According to r²SCANh, Cs₄ZnAsP (R3m, #160) has a theoretical electronic band gap of 1.52 eV.
According to HSE06, wurtzite MgTe has a theoretical electronic band gap of 3.31 eV. When it is measured, the band gap is 3.49 eV (β, wurtzite, direct).
At the PBEsol level, ST12 Ge shows a theoretical electronic band gap of 0.41 eV.
According to HSE06, GaAl₂N₃ (P4/nmm, #129) (-2.4% biaxial strain in the (110) plane) has a theoretical electronic band gap of 3.79 eV. Experimentally, GaAl2N3 (alloy, P63mc) has a band gap of 4.87 eV (film, optical transmittance and reflectance).
At the DD-r²SCANH+SOC level, Li3Tl2Br5 (C2/m) (+1% biaxial strain in the (001) plane) shows a theoretical electronic band gap of 4.76 eV.
According to HSE03, Mo2SSe3 (C2/m) has a theoretical electronic band gap of 0.00 eV.
At the HSE06 level, Ba₂CuO₂F (R-3m, #166) shows a theoretical electronic band gap of 3.97 eV.
At the HSE06 level, Bi₃O₄Cl (P4/mmm, #123) (on the lattice of Bi3O4Br) shows a theoretical electronic band gap of 2.12 eV. When unstrained Bi3O4Cl (phase not stated) is measured, the band gap is 2.8 eV.